Simulation summary

Compound; Symmetry; Case; Method; Remark; Result; experimental value
NaLiAu2Pb2Te4; P2; -1% uniaxial strain along [100]; HSE06; -; "cell length a 7.722 Å; cell length b 4.981 Å; unit-cell edge length c 8.211 Å; D_calc 7.196 g/cm3; mean NN distance 2.792 Å; minimum first-shell distance around Te 2.587 Å"; -
Zn2SSe; I41/amd; at 2 GPa; r2SCAN; -; "cell length a 5.157 Å; unit-cell edge length c 10.31 Å; D_calc 5.859 g/cm3; mean NN distance 2.503 Å; average Zn-site bond length (6 nearest neighbors) 2.579 Å"; -
rhombohedral LuNaS₂; R3̄m; +1.5% equibiaxial strain in (0001); r2SCAN; -; "cell length a 3.944 Å; unit-cell edge length c 19.64 Å; D_calc 4.937 g/cm3; mean NN distance 2.756 Å; minimum first-shell distance around S 2.705 Å; longest S–X distance (X = first-shell neighbor) 2.909 Å"; unstrained LuNaS2 (α-NaFeO2 type, R-3m): a = 3.885, c = 19.87 Å (X-ray diffraction)
MgCdGe2As4; I-4; -; HSE06; -; "cell length a 5.974 Å; unit-cell edge length c 11.21 Å; D_calc 4.829 g/cm3; mean NN distance 2.490 Å; minimum first-shell distance around Mg 2.615 Å; longest Mg–X distance (X = first-shell neighbor) 2.615 Å"; -
monoclinic PtSn₂S₄Se₂; C2/m; +1% equibiaxial strain in (100); r²SCAN+D3(BJ); -; "cell length a 12.91 Å; cell length b 3.721 Å; unit-cell edge length c 8.937 Å; D_calc 5.782 g/cm3; mean NN distance 2.483 Å; minimum first-shell distance around S 2.385 Å"; -
monoclinic HfSnSSe₃; Cm; -; r²SCAN+D3(BJ); -; "cell length a 6.489 Å; cell length b 3.748 Å; unit-cell edge length c 12.29 Å; D_calc 6.294 g/cm3; mean NN distance 2.647 Å; Hf–neighbour distance averaged over the 6 closest atoms 2.667 Å"; -
Pb2Ti3O8; C2/m; -; r2SCAN; -; "cell length a 12.41 Å; cell length b 6.006 Å; unit-cell edge length c 5.145 Å; D_calc 6.310 g/cm3; mean NN distance 1.998 Å; β angle of the conventional unit cell 109.7 °"; -
triclinic SO₂; P1; at p = 0.5 GPa; HSE06+D3; -; "cell length a 3.956 Å; cell length b 4.925 Å; unit-cell edge length c 6.088 Å; D_calc 1.934 g/cm3; mean NN distance 1.422 Å; minimum first-shell distance around S 1.420 Å"; SO2 (phase not stated) at ambient pressure: density 1.928 g/cm³ (82 K)
tetragonal WO₃; P4/ncc; uniaxially strained by +1.5% along [110]; r2SCAN; -; "cell length a 5.281 Å; unit-cell edge length c 7.914 Å; D_calc 6.976 g/cm3; mean NN distance 1.821 Å; minimum first-shell distance around O 1.741 Å; longest O–X distance (X = first-shell neighbor) 1.907 Å"; "unstrained WO3 (P4/ncc): a = 5.288, c = 7.863 Å (diffraction); unstrained WO3 (monoclinic, P21/c): density 7.2 g/cm³"
orthorhombic VCs₂I₃F; Immm; uniaxially strained by +3% along [010]; HSE06; -; "cell length a 4.275 Å; cell length b 6.354 Å; unit-cell edge length c 19.73 Å; D_calc 4.440 g/cm3; mean NN distance 2.955 Å; minimum first-shell distance around V 2.138 Å"; -
Mg2Y2LuIn; P-3m1; -0.75% biaxial strain in the (0001) plane; r2SCAN; -; "cell length a 5.259 Å; unit-cell edge length c 6.506 Å; D_calc 5.500 g/cm3; mean NN distance 3.165 Å; minimum first-shell distance around Mg 3.138 Å; longest Mg–X distance (X = first-shell neighbor) 3.774 Å"; -
orthorhombic Sn₇C; Pmm2; uniaxially strained by +0.75% along [001]; r2SCAN; -; "cell length a 4.333 Å; cell length b 8.782 Å; unit-cell edge length c 6.238 Å; D_calc 5.897 g/cm3; mean NN distance 2.531 Å; minimum first-shell distance around C 2.234 Å"; -
rhombohedral CO₂; R3̄m; -; HSE06+D3; doubtful: two programs disagree under rVV10; "cell length a 5.411 Å; unit-cell edge length c 5.479 Å"; -
tetragonal ordered Sn₀.₂₅Si₀.₂₅Ge₀.₅; P4̄m2; -0.75% equibiaxial strain in (001); r2SCAN; -; "cell length a 4.080 Å; unit-cell edge length c 5.888 Å; D_calc 4.947 g/cm3; mean NN distance 2.477 Å; minimum first-shell distance around Si 2.435 Å; longest Si–X distance (X = first-shell neighbor) 2.435 Å"; -
LuScInF7; Amm2; -; r2SCAN; -; "cell length a 4.177 Å; cell length b 6.716 Å; unit-cell edge length c 10.92 Å; D_calc 5.070 g/cm3; mean NN distance 2.171 Å"; -
triclinic SnGe₇Si₄; P1; -1.6% equibiaxial strain in (001); r2SCAN; -; "cell length a 6.825 Å; cell length b 6.826 Å; unit-cell edge length c 6.962 Å; D_calc 4.625 g/cm3; mean NN distance 2.390 Å; minimum first-shell distance around Sn 2.543 Å"; -
Sn2Pb2CGe3; Pmm2; -; r2SCAN; -; "cell length a 4.158 Å; cell length b 4.255 Å; unit-cell edge length c 12.07 Å; D_calc 6.855 g/cm3; mean NN distance 2.541 Å"; -
orthorhombic W₂NbC₂N; Amm2; -; PBEsol; -; "cell length a 2.834 Å; cell length b 8.747 Å; unit-cell edge length c 5.052 Å; D_calc 13.22 g/cm3; mean NN distance 2.191 Å"; -
chalcopyrite AlAgS₂; I4̄2d; -1.2% equibiaxial strain in (001); r2SCAN; -; "cell length a 5.654 Å; unit-cell edge length c 10.52 Å; D_calc 3.929 g/cm3; mean NN distance 2.327 Å; minimum first-shell distance around Ag 2.549 Å; longest Ag–X distance (X = first-shell neighbor) 2.549 Å"; unstrained AlAgS2 (chalcopyrite, I-42d): a = 5.707, c = 10.28 Å (298 K), density 3.94 g/cm³
rhombohedral ordered Sn₁.₅GeSi₀.₅N₄; R3m; at p = 3 GPa; r2SCAN; -; "cell length a 6.030 Å; unit-cell edge length c 14.74 Å; D_calc 6.884 g/cm3; mean NN distance 1.920 Å; minimum first-shell distance around N 1.776 Å; longest N–X distance (X = first-shell neighbor) 2.135 Å"; -
reidite (ZrSiO4); I41/a; at 5 GPa; r2SCAN; -; "cell length a 4.714 Å; unit-cell edge length c 10.44 Å; D_calc 5.249 g/cm3; mean NN distance 1.725 Å; minimum first-shell distance around Zr 2.139 Å; longest Zr–X distance (X = first-shell neighbor) 2.250 Å"; "ZrSiO4 (reidite, scheelite type, I41/a) at ambient pressure: density 5.16 g/cm³; ZrSiO4 (scheelite-type, I41/a): a = 4.73, c = 10.48 Å (high-pressure phase)"
hexagonal SnPtLa; P6̄m2; -2.4% equibiaxial strain in (112̄0); r2SCAN; -; "cell length a 4.645 Å; unit-cell edge length c 3.847 Å; D_calc 10.20 g/cm3; mean NN distance 2.861 Å; minimum first-shell distance around Pt 2.712 Å; longest Pt–X distance (X = first-shell neighbor) 2.721 Å"; -
monoclinic Ba₂N₂F; C2/c; +1% equibiaxial strain in (001); r2SCAN; -; "cell length a 14.05 Å; cell length b 4.222 Å; unit-cell edge length c 6.996 Å; D_calc 5.318 g/cm3; mean NN distance 2.091 Å; minimum first-shell distance around N 1.284 Å"; -
triclinic InAuTe₂; P1; -; r2SCAN; -; "cell length a 4.698 Å; cell length b 7.432 Å; unit-cell edge length c 7.594 Å; D_calc 7.223 g/cm3; mean NN distance 2.689 Å; minimum first-shell distance around In 2.822 Å"; -